| Formula | Symmetry | System | experimental value | Theory | Computed energy gap [eV] |
|---|---|---|---|---|---|
| GeSiO$_{4}$ | P321 | +2% uniaxial strain along [0001] | - | revPBE+D3(BJ) | 3.67 |
| HfSSe | P3m1 | +3% biaxial strain in the (0001) plane | - | r²SCAN+D3(BJ)-ATM | 1.30 |
| Sc2InN3 | P-3m1 | - | - | DFT (PBEsol) | 0.97 |
| zirconium(IV) fluoride (ZrF$_{4}$) | Ccce | at 6 GPa | - | PBE+D3(BJ) | 5.65 |
| ZrHf$_{3}$O$_{8}$ | P-42m | - | - | PBE0@PBE | 7.12 |
| Re$_{4}$Y$_{2}$SiGeC$_{2}$ | Amm2 | -1.2% biaxial strain in the (001) plane | - | DFT (r2SCAN) | 0.00 |
| Sn$_{2}$GeSi$_{3}$N$_{8}$ | Pm | +1.5% biaxial strain in the (001) plane | - | HSE06@PBE | 3.27 |
| InAgSSe | Cc | on the lattice of AgGaSSe | - | DFT (LDA) | 0.63 |
| α-caesium antimony chloride | P321 | -1.5% biaxial strain in the (11-20) plane | unstrained Cs3Sb2Cl9 (P321): optical gap = 2.86 eV (single crystal, 295 K, UV-vis absorption edge) | DFT (PBE) | 2.38 |
| ilmenite-type lithium metaarsenate | R-3 | - | - | optB86b-vdW | 3.96 |
| ReNbS$_{4}$ | - | two-dimensional crystal, +1.2% biaxial strain in its plane | - | DFT (PBEsol) | 1.16 |
| GaInPAs | R3m | -1.2% biaxial strain in the (0001) plane | - | r²SCAN+D3(BJ) | 0.51 |
| Al$_{2}$GaLa$_{2}$As | Imm2 | +1.6% biaxial strain in the (001) plane | - | DFT (PBE) | 0.00 |
| ReMoS$_{2}$Se$_{2}$ | P-6m2 | -0.5% biaxial strain in the (0001) plane | - | DFT (PBE) | 0.00 |
| Hf$_{2}$BiKO$_{6}$ | Amm2 | - | - | RPBE | 3.67 |
| TiSO$_{5}$ | Pnma | - | - | hybrid DFT (HSE06) | 3.63 |
| HfP2S6 | Fdd2 | +0.5% biaxial strain in the (001) plane | - | DFT (PBEsol) | 2.29 |
| 2H-tungsten(IV) selenide | P6$_{3}$/mmc | +1% uniaxial strain along [11-20] | unstrained WSe2 (P63/mmc): band gap = 1.2 eV (indirect) | PBE0 | 2.00 |
| AlInO$_{3}$ | P6$_{3}$/mmc | at 3 GPa | - | GW (G0W0 from PBE) | 3.93 |
| KP$_{2}$BiSe$_{6}$ | P2$_{1}$ | - | - | DFT (PBE) | 1.79 |
| rutile GeO2 | P42/mnm | at 12 GPa | GeO2 (rutile, P42/mnm) at ambient pressure: band gap = 4.68 eV (10 K, optical absorption) | GW (G0W0 from PBE) | 4.81 |
| Co$_{2}$Ru$_{4}$WMo | P-6m2 | -2% biaxial strain in the (0001) plane | - | DFT (PBE) | 0.00 |
| In$_{2}$Sb$_{2}$S$_{3}$Te$_{2}$Se | - | two-dimensional crystal | - | HSE06@PBE | 1.51 |
| ReSTe | F-43m | +0.75% biaxial strain in the (001) plane | - | DFT (PBE) | 0.00 |